Simulation summary

Q: What does PBE give for the Ti<sub>3</sub>MoCo<sub>2</sub> (110) surface [Fmm2] (slab thickness = 4.3 Å)?
A: The surface energy γ is 2.1 J/m2.

Task: estimate the PET-OMat-S (machine-learned potential) result for LaAc [P4/mmm] (remark: doubtful: the cell and its end members may not have kept one structure).
Answer: enthalpy of mixing ΔH<sub>mix</sub> with respect to pure Fm-3m actinium and Fm-3m lanthanum 11.96 meV per atom

Task: estimate the PBEsol result for the (11-20) surface of ZnSiPAs [R3m] (7.8 Å film).
Answer: IP 5.0 eV

Task: estimate the PW91 result for the rock-salt hafnium mononitride (001) surface (slab thickness = 4.5 Å).
Answer: electron work function 2.9 eV
Measurements on HfN (Fm-3m) find a work function of 3.7 eV.

Q: What does PBEsol give for Ti<sub>3</sub>Co<sub>3</sub>GeSi<sub>2</sub> [P31m]?
A: The density of states within about 0.4 eV of the Fermi energy is 0.742 states/eV per atom.

Q: What does PET-OMat-S (machine-learned potential) give for RuNi<sub>2</sub>Al<sub>3</sub> [Cmmm]?
A: The cell volume per atom is 13 Å³ per atom.

Task: estimate the rev-vdW-DF2 result for a 2D sheet of SnPtSSe<sub>3</sub> [Pm] (1 monolayer).
Answer: formation enthalpy -0.3 eV per atom

Q: What does TPSS give for Si<sub>5</sub>C<sub>3</sub>Ge<sub>2</sub> [Cm]?
A: The density of states within about 0.4 eV of the Fermi energy is 0.201 states/eV per atom.

Task: estimate the SCC-DFTB (tight binding) result for hcp Ag [P63/mmc].
Answer: cell volume per atom 19 Å³ per atom
Experiment gives it a volume of 17.81 Å³/atom (diffraction).

Q: What does WC give for ZnHg3S4 [P-43m] (remark: doubtful: it includes the strain energy of another functional's geometry)?
A: The ΔH<sub>mix</sub> relative to ZnS (F-43m) and HgS (F-43m) is 12.50 meV per atom.

Task: estimate the PBEsol result for a 2D sheet of In<sub>5</sub>GaTe<sub>5</sub>Se.
Answer: IP 5.5 eV

Task: estimate the SevenNet-l3i5 (machine-learned potential) result for MgZnCl4 [Pc].
Answer: cell volume per atom 31 Å³ per atom

Task: estimate the PW91 result for the SnSi<sub>2</sub>Ge<sub>3</sub> (010) surface [Imm2] (film thickness: 18.2 Å, termination: H) (remark: doubtful: it includes the strain energy of another functional's geometry).
Answer: surface formation energy with respect to the bulk and H<sub>2</sub> molecules 0.220 J/m2

Task: estimate the revPBE+D3(BJ) result for Cs<sub>6</sub>OBr<sub>3</sub>Cl [R-3c] (remark: doubtful: it includes the strain energy of another functional's geometry).
Answer: ΔH<sub>mix</sub> relative to Cs<sub>6</sub>OCl<sub>4</sub> (R-3c) and Cs<sub>6</sub>OBr<sub>4</sub> (R-3c) -4.565 meV per atom

Q: What does MACE-MPA-0 (machine-learned potential) give for the (11-20) surface of CdZnS2 [R3m] (7.9 Å film)?
A: The surface energy γ is 0.3 J/m2.

Task: estimate the PBE result for Cd3ZnTe4 [P-43m].
Answer: a-axis length 6.516 Å, mass density 5.480 g cm⁻³, average nearest-neighbor distance ⟨d<sub>NN</sub>⟩ 2.764 Å and average distance from Te to its 4 nearest neighbors 2.823 Å

Q: What does LDA give for NiTiCl6 [R3] (remark: doubtful: it includes the strain energy of another functional's geometry)?
A: The formation enthalpy is -1.4 eV per atom.

Task: estimate the AM05 result for a neutral vacant aluminum site (site 1 of 4) in ZnAl<sub>6</sub>SiN<sub>8</sub> [Pm] (32-atom simulation cell, with respect to the elemental phases) (remark: doubtful: it includes the strain energy of another functional's geometry).
Answer: defect formation energy 9.2 eV

Q: What does PBEsol give for Sn substituting for In (site 1 of 4) in In4P3As [P1] (1 in 16) (remark: doubtful)?
A: The substitution energy is 0.9 eV.

Task: estimate the HSE06@PBE result for the antifluorite lithium telluride (111) surface [Fm-3m] (slab thickness = 3.7 Å).
Answer: theoretical electronic band gap 3.8 eV

Q: What does r²SCAN give for NbTiS<sub>4</sub> [Pmn2<sub>1</sub>]?
A: The cell volume per atom is 19 Å³ per atom.

Task: estimate the PBEsol result for zinc at the gallium position (site 2 of 4) in Ga<sub>4</sub>B<sub>2</sub>P<sub>5</sub>Sb [P3m1] (1 in every 16 substituted).
Answer: density of states within about 0.4 eV of the Fermi energy 0.079 states/eV per atom

Task: estimate the PET-OMat-S (machine-learned potential) result for the Fe<sub>3</sub>Ge<sub>2</sub> (11-20) surface [P-6m2] (slab thickness = 5.9 Å).
Answer: surface energy γ 1.5 J/m2

Q: What does PBE give for the antifluorite lithia (110) surface (slab thickness = 4.9 Å)?
A: The average nearest-neighbor distance ⟨d<sub>NN</sub>⟩ is 1.948 Å, the z<sub>max</sub> − z<sub>min</sub> of the slab's atomic positions is 3.209 Å and the minimum atomic pair distance r<sub>min</sub> is 1.941 Å.